First-principles data

Bi4O2(SO4)S3 (C2)
functional: r2SCAN+rVV10
atomic volume: 17.2 Å^3/atom

Sr4SnO5 (P21/c)
functional: DFT-r2SCAN
atomic volume: 17.2 Å^3/atom

ZrIn2SrN4 (#152)
functional: DFT-r2SCAN
atomic volume: 16.5 Å^3/atom

Zn2Cu3O5 (#3)
functional: DFT-r2SCAN
atomic volume: 11.2 Å^3/atom

Bi3GaAg3Sc (#8)
functional: r2SCAN+rVV10
atomic volume: 24.1 Å^3/atom

AlSi4C4N (#156)
functional: DFT-r2SCAN
atomic volume: 10.4 Å^3/atom

SiONH (P-62c)
functional: r2SCAN+rVV10
atomic volume: 12.3 Å^3/atom

CuCoScF7 (C2221)
functional: r2SCAN+U
atomic volume: 12.2 Å^3/atom

Sn4Sc3B (#17)
functional: DFT-r2SCAN
atomic volume: 21.1 Å^3/atom

BaCo2NbN3 (P4/nmm)
functional: DFT-r2SCAN
atomic volume: 14.1 Å^3/atom

TaSr3O5 (#4)
functional: DFT-r2SCAN
atomic volume: 16.1 Å^3/atom

ZrSi2N4 (#61)
functional: DFT-r2SCAN
atomic volume: 11.2 Å^3/atom

Co2Na6O5 (#136)
functional: r2SCAN+U
atomic volume: 14.7 Å^3/atom

FeSc (#221)
functional: DFT-r2SCAN
atomic volume: 17.0 Å^3/atom

Mo2CrO6 (#58)
functional: r2SCAN+U
atomic volume: 10.9 Å^3/atom

Y2CoSe2F4 (P-1)
functional: r2SCAN+rVV10
atomic volume: 16.3 Å^3/atom

Ga4Y (#62), without spin polarization
functional: DFT-r2SCAN
atomic volume: 21.0 Å^3/atom

LaCmAu2 (#62)
functional: DFT-r2SCAN
atomic volume: 26.4 Å^3/atom

Mn2ErGe2 (#139)
functional: DFT-r2SCAN
atomic volume: 17.7 Å^3/atom

AlSc2N3 (#31)
functional: DFT-r2SCAN
atomic volume: 11.1 Å^3/atom

Ti3O2 (#139)
functional: r2SCAN+U
atomic volume: 11.3 Å^3/atom

Na7VO6 (P213)
functional: r2SCANh
atomic volume: 13.8 Å^3/atom

Mn2WB4 (#71)
functional: DFT-r2SCAN
atomic volume: 8.5 Å^3/atom

Bi8Rh3Co (#1)
functional: r2SCAN+rVV10
atomic volume: 23.9 Å^3/atom

Sc3GdO6 (#206)
functional: DFT-r2SCAN
atomic volume: 12.8 Å^3/atom

IrSn2O6 (#60)
functional: r2SCAN+rVV10
atomic volume: 11.4 Å^3/atom

ZrAs2Se5 (P-1)
functional: r2SCAN+rVV10
atomic volume: 26.2 Å^3/atom

hexagonal Be3N2
functional: DFT-r2SCAN
atomic volume: 6.8 Å^3/atom
expt.: Be3N2 (Ia-3): volume 6.75 Å³/atom (diffraction)

V2BaSe4 (#97)
functional: DFT-r2SCAN
atomic volume: 29.6 Å^3/atom

In7Ge3 (#10)
functional: DFT-r2SCAN
atomic volume: 25.8 Å^3/atom

GaFeGe2 (#164)
functional: DFT-r2SCAN
atomic volume: 16.8 Å^3/atom

In2FeMnCu2O8 (#11)
functional: r2SCAN+U
atomic volume: 11.7 Å^3/atom